Benchmark for Na3B5O8S (P21/c)

### Volume
| source | value | notes |
|---|---|---|
| DFT-r2SCAN | 11.46 Å³/atom | calculated |
| measured | 11.42 Å³/atom | diffraction |